[r2SCAN+rVV10] LaInBiSb(11-2) slab (#11): work function = 3.94 eV
[r2SCAN, harmonic] LiNbWO6 (R3): lowest optical phonon at Γ (negative if imaginary) by r2SCAN = 127 cm⁻¹, highest phonon at Γ without the LO shift by r2SCAN = 977 cm⁻¹, lowest phonon among the waves that double the cell (negative if imaginary) by r2SCAN = 74 cm⁻¹, most imaginary phonon (negative, or 0 if there is none) by r2SCAN = 0 cm⁻¹, top of the phonon spectrum by r2SCAN = 985 cm⁻¹, mean phonon frequency by r2SCAN = 388 cm⁻¹
[r2SCAN+rVV10] BeWN2 (#186): net magnetic moment = 0.00 μB/atom
[r2SCAN meta-GGA] NbGa3 (#139): bulk modulus = 137 GPa
[DFT (PBEsol)] Ni3ZnGe2 (#191): volume = 13.7 Å³/atom
[r2SCAN meta-GGA] YBi2AlO6 (#146): density = 7.74 g/cm³, energy above competing phases = 121 meV/atom, cohesive energy = 5.28 eV/atom
[r2SCAN meta-GGA] chalcopyrite cadmium germanium phosphide (#122): volume = 22.5 Å³/atom; vs measured: volume = 22.15 Å³/atom (diffraction)
[r2SCAN+rVV10] CaCd3O4 (#221): shear modulus = 64 GPa, Young's modulus = 167 GPa
[r2SCAN meta-GGA] Ca2Sc2N3 (#166): net magnetic moment = 0.00 μB/atom
[r2SCAN meta-GGA] NbGe2 (niobium digermanide) (#70): computed band gap = 0.00 eV; vs measured: NbGe2 (phase not stated): band gap = 0 eV (metallic, no gap)
[strained cells' levels (r2SCAN, without spin-orbit coupling)] PbHfSe3 (#62), temperature: 600, bands: hse06, carriers: electrons, doping: 19: electrons' deformation potential = 1.3 eV
[r2SCAN meta-GGA] Be2PtS3 (#115), temperature: 300: lattice thermal conductivity in its best direction at 300 K by the Boltzmann equation in r2SCAN = 68.63 W/(m K), mean lattice thermal conductivity with one isotope of each element at 300 K by the Boltzmann equation in r2SCAN = 52.33 W/(m K), share of the heat-carrying phonons' scattering that is by four-phonon collisions at 300 K by the Boltzmann equation in r2SCAN = 4.6 %, free path beyond which half of the heat is carried at 300 K by the Boltzmann equation in r2SCAN = 154.1 nm, lattice thermal conductivity along a at 300 K by the Boltzmann equation in r2SCAN = 68.63 W/(m K), lattice thermal conductivity along b at 300 K by the Boltzmann equation in r2SCAN = 68.63 W/(m K)
[r2SCAN meta-GGA] KMnTe2 (#119): net magnetic moment = 1.00 μB/atom
[r2SCAN meta-GGA] Pr2MgNiO6 (P31c): formation energy = -2.71 eV/atom
[r2SCAN meta-GGA] KCa3N12 (#191): bulk modulus = 60 GPa
[Boltzmann equation in PET-MAD, on a structure that the potential relaxed and DFT didn't] MgZnSiO4 (#74), temperature: 300, grain: 20: share of the lattice thermal conductivity that is tunnelling between modes at 300 K by the Boltzmann equation in a learned potential = 5.53 %, share of the heat-carrying phonons' scattering that is by four-phonon collisions at 300 K by the Boltzmann equation in a learned potential = 7.6 %, free path beyond which half of the heat is carried at 300 K by the Boltzmann equation in a learned potential = 46.4 nm, lattice thermal conductivity along a at 300 K by the Boltzmann equation in a learned potential = 10.48 W/(m K), lattice thermal conductivity along b at 300 K by the Boltzmann equation in a learned potential = 10.28 W/(m K), lattice thermal conductivity along c at 300 K by the Boltzmann equation in a learned potential = 10.36 W/(m K)
[HSE06 hybrid DFT] NbSbO5 (#63): net magnetic moment = 0.00 μB/atom
[r2SCAN meta-GGA] Cs2RbCa2VMo2O12 (C2/c): net magnetic moment = 0.00 μB/atom
[DFT (PBEsol)] Zr2MoN2(001) slab (#139): surface energy = 1.54 J/m2
[HSE06 hybrid DFT] SrNb2N4 (#62): net magnetic moment = 0.00 μB/atom
[r2SCAN meta-GGA] Tl2Ca2O5 (#12): density = 7.40 g/cm³, energy above competing phases = 13 meV/atom, cohesive energy = 4.36 eV/atom
[r2SCAN meta-GGA] ZnGa2GeN4 (#121), temperature: 300, grain: 2: lattice thermal conductivity along c at 300 K by the Boltzmann equation in r2SCAN = 91.96 W/(m K)
[the Boltzmann equation for a metal (r2SCAN, scaled by Ziman's formula, with PBEsol's spin-orbit correction)] Zr4B4BiS (P-6m2), spin-orbit: if heavy: phonon-limited resistivity at 77 K by Ziman's formula in r2SCAN, with any correction for spin-orbit coupling = 3.22 μΩ cm
[AMSET without the carriers' screening of phonons (r2SCAN's bands fitted to HSE06's, with spin-orbit coupling)] Cu3TaTe4 (copper tantalum telluride) (#111), temperature: 600, bands: hse06, carriers: holes, doping: 19: share of polar phonons in the pure crystal's scattering of holes at 600 K = 91 %, rate at which polar phonons scatter holes in the pure crystal at 600 K = 94.3 per ps, Seebeck coefficient with 10¹⁹ holes per cm³ at 600 K by AMSET = 379 μV/K
[r2SCAN+rVV10] BiScO4 (#65): net magnetic moment = 0.00 μB/atom
[derived from AMSET without the carriers' screening of phonons (r2SCAN's bands fitted to HSE06's, with spin-orbit coupling), and from the phonons' Boltzmann equation (r2SCAN)] Cu4CdZnO8 (I-4), temperature: 300: peak figure of merit with electrons at 900 K for the lattice scaled from 300 K = 0.51
[r2SCAN+DMFT at 600 K with no U on the anions] Hf2Ti2N5 (Cmcm), double counting: following, bands: r2scan, kelvin: 600, wavelength: 5000: paramagnet's gap in DMFT's optics = 0.0 eV, reflectance at 5000 nm by DMFT = 83 %, absorption coefficient at 5000 nm by DMFT = 26.4 per μm, weight of the conductivity under 0.5 eV by DMFT, as a share of the bands' = 97 %, solar absorptance of a flat surface by DMFT = 68 %, daylight transmittance of a metal's 10 nm film by DMFT = 65 %
[r2SCAN meta-GGA] PtAuAl4 (#123): contrast of the reflectance between polarisations at 633 nm = 1 points
[HSE06 hybrid DFT] OsB4 (P42/nmc): net magnetic moment = 0.00 μB/atom
[phonons alone in r2SCAN, at 300 K] ScZrN2 (#166), spin-orbit: if heavy: phonon-limited resistivity at 300 K = 13.28 μΩ cm, mean free path of electrons at 300 K in r2SCAN, with any correction for spin-orbit coupling = 8.1 nm
[r2SCAN+rVV10] Cs2HgCd4SnSe8 (#15): formation energy = -0.82 eV/atom
[DFT (PBEsol)] Ti3Pt2CuO (Fd-3m): volume = 13.2 Å³/atom